We ran BEEF-vdW on HfCoPdIn (space group P4/nmm, tetragonal) (remark: doubtful) and found that its net magnetic moment is 0.2 μB per atom.

When Co2FePd (space group P4/nmm) is calculated with HSE06, the net magnetic moment is 1.8 μB per atom.

When Zr2FeIr2CoAl2 (space group P-4m2, tetragonal) (uniaxial strain ∥ [001]: +1.5%, transverse dimensions constant) is calculated with PBEsol, the net magnetic moment is 0.1 μB per atom.

We ran PBEsol on Sr2CoPd3Al4 (space group P-4m2, tetragonal) (with the lattice vectors of Sr2CoPd3Ga4) and found that its net magnetic moment is 0.0 μB per atom.

When LaCoNb2O7Br (space group P4/mmm, tetragonal) ((001)-plane biaxial strain: -0.75%) is calculated with TASK, the net magnetic moment is 0.2 μB per atom.

We ran HSE06 on Ba2CoCuN2 (space group Pmmm, orthorhombic) and found that its net magnetic moment is 0.0 μB per atom.

When Re4Fe2PtPd3 (space group P4mm, tetragonal) is calculated with vdW-DF-cx, the net magnetic moment is 0.3 μB per atom.

When Na3Mn2BiO6 (space group C2, monoclinic) (ε_biax = +2.25% in the (001) plane, all other strains zero) is calculated with mBJ, the net magnetic moment is 0.0 μB per atom.

We ran r2SCAN on FeNi2B (space group Pnma, orthorhombic) and found that its net magnetic moment is 0.8 μB per atom.

When Sr2VGeO6 (space group Fm-3m) (+2.25% shear strain between [001] and [110]) is calculated with PBEsol, the net magnetic moment is 0.1 μB per atom.

When Mg5Co6Al (space group Immm, orthorhombic) is calculated with HSE06 (remark: doubtful: the cell isn't fully relaxed), the net magnetic moment is 0.9 μB per atom.

When SeO4 (space group C2/c, monoclinic) is calculated with HSE06+D3(BJ) (remark: not the ground state), the net magnetic moment is 0.4 μB per atom.

We ran r2SCAN on a 2D sheet of OsReO6 (in-plane εxx = εyy = +0.8%) and found that its net magnetic moment is 0.2 μB per atom.

When Ba4ZrTaRu2O12 (space group R-3m) (+1% biaxial strain in the (0001) plane, other dimensions held) is calculated with PBEsol, the net magnetic moment is 0.1 μB per atom.

When NpSn3 (space group Pm-3m, cubic) ((001)-plane biaxial strain: +4.5%) is calculated with PBEsol, the net magnetic moment is 0.0 μB per atom.

When Mo5Fe (space group C2/m) is calculated with LDA, the net magnetic moment is 0.4 μB per atom.

When IrAl2BiO8 (space group Cmmm, orthorhombic) (with the lattice vectors of IrIn2BiO8) is calculated with TM, the net magnetic moment is 0.2 μB per atom.

We ran LDA (VWN) on Mn2PtNi6 (space group C2/m, monoclinic) and found that its net magnetic moment is 1.0 μB per atom.

When Na2NiS2 (space group Ibam) is calculated with HSE06 (remark: not the ground state), the net magnetic moment is 0.4 μB per atom.

When PtFe2CoNi (space group P4mm, tetragonal) is calculated with r2SCAN, the net magnetic moment is 1.8 μB per atom.

We ran OFR2 on tetrataenite (NiFe) and found that its net magnetic moment is 1.6 μB per atom. Experimentally, NiFe (alloy, Fm-3m) has a saturation moment per atom of 1.64 μB (magnetic induction).

We ran rVV10 on Co3AgAl4 (space group P3m1, trigonal) (with the lattice vectors of Co3CuAl4) and found that its net magnetic moment is 0.4 μB per atom.

We ran optB86b-vdW on VAl8 (space group I4/mmm, tetragonal) and found that its net magnetic moment is 0.1 μB per atom.

When FeRuGa (space group Cm, monoclinic) is calculated with PBEsol (remark: not the ground state), the net magnetic moment is 0.7 μB per atom.